Simulation summary

[r²SCAN] tetragonal AuGeP2 [I-42d, tetragonal], point defect Ge(P)[0], supercell size: 32 atoms: electronic density of states near the Fermi level (within about 0.4 eV) = 0.380 states/eV per atom
[r²SCAN+SOC] monoclinic Ba8RhPtAg2 [P2/m, monoclinic], point defect Rh(i)[0], supercell size: 24 atoms: electronic density of states near the Fermi level (within about 0.4 eV) = 0.606 states/eV per atom
[HISS] D019 Fe3Ge [P6_3/mmc, hexagonal]: electronic density of states near the Fermi level (within about 0.4 eV) = 0.301 states/eV per atom, spin polarisation near the Fermi level = -23.35 %, maximum atom-resolved spin moment = 2.934 μB [lab value: ordered moment = 2 μB (hexagonal kagome, Mn3Sn type, for Fe)]
[r²SCAN] cubic Fe2NiGa [F-43m, cubic], point defect Vac(Ni)[0], supercell size: 32 atoms: electronic density of states near the Fermi level (within about 0.4 eV) = 0.588 states/eV per atom, spin polarisation near the Fermi level = -37.40 %, maximum atom-resolved spin moment = 2.887 μB